r2SCAN gives CsKZnSn (Ama2, No. 40) a lattice constant a of 6.805 Å, a lattice constant b of 8.243 Å and a lattice constant c of 11.48 Å. PET-OMAD-S (machine-learned potential) gives RbNaS (P4/nmm, No. 129) a volume of 27.2 Å³/atom. Experimentally, it has a volume of 27.78 Å³/atom (diffraction). r2SCAN gives the neutral hydrogen interstitial in SrY2Te4 (P2/m, No. 10) (28-atom cell) a largest shift of a host atom of 0.405 Å. PBEsol predicts that the ZrNbSi (010) surface (Pnma, No. 62) (3.6 Å film) has a surface energy of 2.44 J/m2.